Simulation summary

- Cd2SeTe in P3m1, +2.25% (0001) biaxial strain: PBE atomic volume 33.6 Å³ per atom
- PbSi in P63mc: PBE atomic volume 30.9 Å³ per atom
- CdZn3S2Te2 in P-4m2, +1.6% (001) biaxial strain: PBE harmonic average of the effective mass of holes over crystal directions 0.220 m0, ΔE vs. the undeformed cell 2.146 meV atom⁻¹, average in-plane normal stress (+ tensile, − compressive) 0.979 GPa
- TaWC in C2/m: PBE a 10.96 Å, lattice constant b 3.092 Å, c 5.377 Å, theoretical density 15.72 g/cc, average nearest-neighbor distance ⟨dNN⟩ 2.143 Å, conventional unit-cell parameter β 119.1 deg
- MgZnO2 in Cm, sheared by +4.5% between the [100] and [010] axes: PBE ΔE vs. the undeformed cell 3.357 meV atom⁻¹, shear stress component 1.946 GPa
- spinel CdCr2S4 in Fd-3m, -1% (001) biaxial strain: PBE (remark: without LO-TO splitting) highest optical phonon frequency at Γ 371 1/cm [measured: unstrained CdCr2S4 (cubic spinel, Fd-3m): highest zone-centre phonon 396 cm⁻¹ (single crystal, Raman scattering)]
- ilmenite ZnSnO3: SevenNet-l3i5 (machine-learned potential) formation energy per atom -1.51 eV/atom
- Re2SeTe3 in P3m1: PBEsol total magnetic moment per atom 0.15 μB per atom
- La2VFeO6 in P21/c: PBE+U highest spin magnetic moment among all atomic sites 4.260 μ_B
- B2Nb2SO7 in Cm, -3% biaxial strain in the (010) plane: PBEsol electron effective mass m* 3.05 m0
- GeSi3O8 in P2/m, under uniaxial strain of -1.2% in the [100] direction: PBE atomic volume 8.5 Å³ per atom
- SnGeSSe in Pm, +2% (001) biaxial strain: PBEsol harmonic average of the effective mass of holes over crystal directions 0.382 m0
- Lu2Si2O7 in C2/m: r2SCAN+rVV10 atomic volume 12.4 Å³ per atom [measured: volume 12.51 Å³/atom (293 K, diffraction)]
- AgAlSb4O12 in P2/m: PBE a 4.595 Å, lattice constant b 9.193 Å, c 5.281 Å, theoretical density 6.061 g/cc, average nearest-neighbor distance ⟨dNN⟩ 2.016 Å, conventional unit-cell parameter β 91.69 deg
- SnMgTe2 in P-6m2: PBE+D3(BJ) theoretical density 4.298 g/cc, average nearest-neighbor distance ⟨dNN⟩ 2.824 Å, a 4.493 Å, c 17.61 Å, mean distance between the magnesium site and the 3 closest atoms 2.682 Å
- RbBr in Pm-3m, sheared by +6.75% between the [001] and [110] axes: WC calculated minimum direct energy gap 4.490 eV [measured: unstrained RbBr (rocksalt, Fm-3m): band gap 7.4 eV]
- Si2CGe in P-6m2: rev-vdW-DF2 atomic volume 19.3 Å³ per atom
- Nb7NiSi8 in Pm: MACE-MPA-0 (machine-learned potential) incompressibility 176 GPa
- Ti9Nb in P-6m2, at p = 20 GPa: WC mean density of states in a window of roughly ±0.2 eV centred on EF 1.143 states/eV per atom
- Mo3Ni2Al4 in C222: PBEsol atomic volume 14.0 Å³ per atom
- Cs2PdI6 in I4/mmm, +1% biaxial strain in (001), no Poisson relaxation: r2SCAN (remark: doubtful) harmonic average of the effective mass of holes over crystal directions 1.057 m0
- NbCu in R-3m: LDA atomic volume 14.4 Å³ per atom
- MgZn5S6 in Cm: PBE a 14.36 Å, lattice constant b 3.877 Å, c 9.243 Å, theoretical density 3.640 g/cc, average nearest-neighbor distance ⟨dNN⟩ 2.363 Å, conventional unit-cell parameter β 105.5 deg
- Hg4S3Te in P3m1: PBEsol (remark: without LO-TO splitting) highest optical phonon frequency at Γ 272 1/cm